First-principles data

When triclinic CdGa2Se2Te2 (space group P1, triclinic) is calculated with HSE06, the calculated largest gap near EF is 2.000 eV and the calculated energy of the lowest unoccupied state relative to the highest occupied state is 2.000 eV.
When I incorporated on the Cl sublattice (I_Cl) (site 1 of 2) in orthorhombic Cl3HRb4 (space group Cmmm, orthorhombic) (1 in 12) is calculated with PBEsol, the calculated largest gap near EF is 3.605 eV and the calculated energy of the lowest unoccupied state relative to the highest occupied state is 3.605 eV.
When tetragonal Ga2S2Se (space group I4_1md, tetragonal) is calculated with HSE06, the calculated largest gap near EF is 3.484 eV and the calculated energy of the lowest unoccupied state relative to the highest occupied state is 3.484 eV.
When Rh incorporated on the Ga sublattice (Rh_Ga) in tetragonal Ga2Te5 (space group I4/m, tetragonal) (1 in 8) is calculated with WC, the calculated largest gap near EF is 0.520 eV and the calculated energy of the lowest unoccupied state relative to the highest occupied state is 0.520 eV. In the lab, Ga2Te5 (I4/m) shows a smallest direct gap of 1.36 eV (film, optical absorption corrected for scattering).